Simulation summary

formula  symmetry  case  method  result  experiment
InSb (indium antimonide)  P63/mmc, #194  -  r2SCAN meta-GGA  crystallographic density D_x 6.864 g/cm³; mean nearest-neighbour distance 3.060 angstrom; lattice parameter along the a axis 4.266 angstrom; c-axis length 7.263 angstrom; mean distance between the antimony site and the 6 closest atoms 3.060 angstrom  InSb (cubic -43m, F-43m): density 5770 kg/m³
ruthenium germanide (Ru2Ge3)  C2/c, #15  -  r2SCAN meta-GGA  crystallographic density D_x 8.210 g/cm³; mean nearest-neighbour distance 2.406 angstrom; lattice parameter along the a axis 9.701 angstrom; b lattice parameter 5.601 angstrom; c-axis length 7.041 angstrom; angle between the a and c axes of the conventional cell 117.3 deg  Ru2Ge3 (orthorhombic Ru2Ge3 type, Pbcn): density 9.23 g/cm³ (X-ray density)
Ti4VAl3 intermetallic  I4/mmm, #139  -  r2SCAN meta-GGA  crystallographic density D_x 4.261 g/cm³; mean nearest-neighbour distance 2.709 angstrom; lattice parameter along the a axis 4.397 angstrom; c-axis length 13.04 angstrom; Al-site bond distance averaged over the first neighbor shell 2.886 angstrom  -
calcium gallium niobium oxide (Ca2GaNbO6)  I4/m, #87  -  HSE06 hybrid DFT  crystallographic density D_x 4.879 g/cm³; mean nearest-neighbour distance 2.057 angstrom; lattice parameter along the a axis 5.428 angstrom; c-axis length 7.826 angstrom; mean distance between the calcium site and the 12 closest atoms 2.745 angstrom  -
Ag2CdSiSe2Te2  Pc  -  HSE06 hybrid DFT  crystallographic density D_x 5.571 g/cm³; mean nearest-neighbour distance 2.493 angstrom; lattice parameter along the a axis 7.515 angstrom; b lattice parameter 8.582 angstrom; c-axis length 8.590 angstrom; angle between the a and c axes of the conventional cell 124.1 deg  -
cerium nickel phosphide (CeNi2P2)  I4/mmm, #139  +1.6% biaxial strain in the (100) plane  r2SCAN meta-GGA  crystallographic density D_x 7.200 g/cm³; mean nearest-neighbour distance 2.422 angstrom; shortest P–neighbor distance in the first coordination shell 2.268 angstrom; lattice strain Δd/d_0 of the (100) planes -1.070 %  -
CdSr4O5  C2/m  -  r2SCAN meta-GGA  crystallographic density D_x 5.507 g/cm³; mean nearest-neighbour distance 2.501 angstrom; lattice parameter along the a axis 11.87 angstrom; b lattice parameter 3.598 angstrom; c-axis length 8.776 angstrom; angle between the a and c axes of the conventional cell 119.1 deg  -
ordered Cd0.2Hg0.8S0.6Te0.4  Imm2, #44  -  DFT (PBEsol)  crystallographic density D_x 7.290 g/cm³; mean nearest-neighbour distance 2.616 angstrom; lattice parameter along the a axis 4.356 angstrom; b lattice parameter 4.358 angstrom; c-axis length 30.38 angstrom; mean distance between the mercury site and the 4 closest atoms 2.657 angstrom  -
Sr3Sb2O8  R-3m, #166  -  HSE06 hybrid DFT  crystallographic density D_x 5.074 g/cm³; mean nearest-neighbour distance 2.003 angstrom; lattice parameter along the a axis 5.976 angstrom; c-axis length 20.14 angstrom; mean distance between the antimony site and the 4 closest atoms 1.873 angstrom  -
ScB2N3  P63/m, #176  -  r2SCAN+rVV10  crystallographic density D_x 3.000 g/cm³; mean nearest-neighbour distance 1.549 angstrom; lattice parameter along the a axis 4.853 angstrom; c-axis length 5.893 angstrom; mean distance between the scandium site and the 3 closest atoms 2.050 angstrom  -
Si6H16O4P2  P-1, #2  -  rVV10  crystallographic density D_x 1.415 g/cm³; mean nearest-neighbour distance 1.407 angstrom; lattice parameter along the a axis 5.498 angstrom; b lattice parameter 6.753 angstrom; c-axis length 10.49 angstrom; mean distance between the silicon site and the 2 closest atoms 1.492 angstrom  -
Co2IrNi2Al5  Amm2  -  DFT (PBEsol)  crystallographic density D_x 7.801 g/cm³; mean nearest-neighbour distance 2.464 angstrom; lattice parameter along the a axis 2.862 angstrom; b lattice parameter 4.094 angstrom; c-axis length 20.43 angstrom; mean distance between the iridium site and the 14 closest atoms 2.687 angstrom  -
Hf3Ta2SbN6  P3m1, #156  -  DFT (PBEsol)  crystallographic density D_x 12.89 g/cm³; mean nearest-neighbour distance 2.202 angstrom; lattice parameter along the a axis 3.068 angstrom; c-axis length 17.44 angstrom; mean distance between the antimony site and the 6 closest atoms 2.723 angstrom  -
MnGeSe4  C2/m  -  r2SCAN+rVV10  crystallographic density D_x 5.613 g/cm³; mean nearest-neighbour distance 2.495 angstrom; lattice parameter along the a axis 13.22 angstrom; b lattice parameter 3.575 angstrom; c-axis length 6.249 angstrom; angle between the a and c axes of the conventional cell 117.3 deg  -
LaAuAg  I4mm  -  DFT (PBEsol)  crystallographic density D_x 10.71 g/cm³; mean nearest-neighbour distance 3.034 angstrom; lattice parameter along the a axis 3.813 angstrom; c-axis length 9.464 angstrom; mean distance between the lanthanum site and the 10 closest atoms 3.145 angstrom  -
ZrSc2Pt3In3 intermetallic  Amm2, #38  -  r2SCAN meta-GGA  crystallographic density D_x 10.57 g/cm³; mean nearest-neighbour distance 2.793 angstrom; lattice parameter along the a axis 3.497 angstrom; b lattice parameter 13.13 angstrom; c-axis length 7.598 angstrom; mean distance between the indium site and the 4 closest atoms 2.750 angstrom  -
C4H14I2CoN2O6  P21/c, #14  -  DFT (PBEsol)  crystallographic density D_x 2.389 g/cm³; mean nearest-neighbour distance 1.196 angstrom; lattice parameter along the a axis 9.600 angstrom; b lattice parameter 7.208 angstrom; c-axis length 11.95 angstrom; angle between the a and c axes of the conventional cell 123.0 deg  -
C6H2Cl2Te4  P21/c, #14  -  rVV10  crystallographic density D_x 3.913 g/cm³; mean nearest-neighbour distance 1.650 angstrom; lattice parameter along the a axis 9.157 angstrom; b lattice parameter 5.800 angstrom; c-axis length 11.92 angstrom; angle between the a and c axes of the conventional cell 118.5 deg  -
ordered In0.5Ga2.5BSb4  R3m, #160  -  r2SCAN meta-GGA  crystallographic density D_x 5.626 g/cm³; mean nearest-neighbour distance 2.531 angstrom; lattice parameter along the a axis 4.224 angstrom; c-axis length 83.61 angstrom; Sb-site bond distance averaged over the first neighbor shell 2.596 angstrom  -
MnPd2Al4 intermetallic  R-3m, #166  spins alternating (10-10) planes  DFT (PBEsol)  crystallographic density D_x 6.020 g/cm³; mean nearest-neighbour distance 2.537 angstrom  -
SnO2 (tin dioxide)  I4/m, #87  -  r2SCAN meta-GGA  crystallographic density D_x 5.501 g/cm³; mean nearest-neighbour distance 2.057 angstrom; lattice parameter along the a axis 10.67 angstrom; c-axis length 3.197 angstrom; mean distance between the tin site and the 6 closest atoms 2.080 angstrom  SnO2 (tetragonal, P42/mnm): density 6.85 g/cm³ (298 K)
GdPd3B  Pm-3m  -  DFT (PBEsol)  crystallographic density D_x 10.35 g/cm³; mean nearest-neighbour distance 2.315 angstrom; lattice parameter along the a axis 4.276 angstrom; mean distance between the gadolinium site and the 12 closest atoms 3.024 angstrom  a = 4.146 Å (diffraction)
Mo4Fe  I4/m  -  r2SCAN meta-GGA  crystallographic density D_x 9.706 g/cm³; mean nearest-neighbour distance 2.663 angstrom; lattice parameter along the a axis 6.922 angstrom; c-axis length 3.140 angstrom; mean distance between the iron site and the 8 closest atoms 2.696 angstrom  -
Sc4LaZn intermetallic  Pmma, #51  -  DFT (PBEsol)  crystallographic density D_x 4.300 g/cm³; mean nearest-neighbour distance 2.864 angstrom; lattice parameter along the a axis 8.838 angstrom; b lattice parameter 4.406 angstrom; c-axis length 7.618 angstrom; Sc-site bond distance averaged over the first neighbor shell 3.239 angstrom  -
cadmium tin mercury telluride (Cd2Sn2HgTe5)  P1, #1  -  DFT (PBEsol)  crystallographic density D_x 7.604 g/cm³; mean nearest-neighbour distance 3.011 angstrom  -
lutetium indium selenide (LuInSe2)  R-3m, #166  -  DFT (PBEsol)  crystallographic density D_x 7.098 g/cm³; mean nearest-neighbour distance 2.895 angstrom; lattice parameter along the a axis 3.982 angstrom; c-axis length 22.88 angstrom; mean distance between the lutetium site and the 6 closest atoms 2.793 angstrom  -
WRu intermetallic  P4/nmm, #129  -  r2SCAN meta-GGA  crystallographic density D_x 15.89 g/cm³; mean nearest-neighbour distance 2.700 angstrom; lattice parameter along the a axis 2.727 angstrom; c-axis length 8.007 angstrom; mean distance between the ruthenium site and the 8 closest atoms 2.700 angstrom  -
Mg3InSn4 intermetallic  Pmmm, #47  -  r2SCAN meta-GGA  crystallographic density D_x 5.677 g/cm³; mean nearest-neighbour distance 3.138 angstrom; lattice parameter along the a axis 4.330 angstrom; b lattice parameter 4.543 angstrom; c-axis length 9.854 angstrom; mean distance between the indium site and the 12 closest atoms 3.289 angstrom  -
RuCo4Ir3 intermetallic  Pmmm, #47  -  DFT (PBEsol)  crystallographic density D_x 15.72 g/cm³; mean nearest-neighbour distance 2.550 angstrom; lattice parameter along the a axis 3.547 angstrom; b lattice parameter 3.687 angstrom; c-axis length 7.375 angstrom; mean distance between the iridium site and the 12 closest atoms 2.577 angstrom  -
V2CSb  P63/mmc  -  r2SCAN meta-GGA  crystallographic density D_x 7.218 g/cm³; mean nearest-neighbour distance 2.256 angstrom; lattice parameter along the a axis 3.177 angstrom; c-axis length 12.40 angstrom; mean distance between the vanadium site and the 3 closest atoms 2.065 angstrom  -
Sn2NbSe2Te4  P3m1, #156  -  r2SCAN+D3(BJ)  crystallographic density D_x 6.473 g/cm³; mean nearest-neighbour distance 2.821 angstrom; lattice parameter along the a axis 3.875 angstrom; c-axis length 19.70 angstrom; mean distance between the tin site and the 6 closest atoms 2.816 angstrom  -
PtIn2 intermetallic  I4/mcm, #140  -  r2SCAN meta-GGA  crystallographic density D_x 11.50 g/cm³; mean nearest-neighbour distance 2.831 angstrom; lattice parameter along the a axis 6.642 angstrom; c-axis length 5.562 angstrom; mean distance between the platinum site and the 10 closest atoms 2.840 angstrom  PtIn2 (damiaoite, Fm-3m): density 10.94 g/cm³ (given as specific gravity)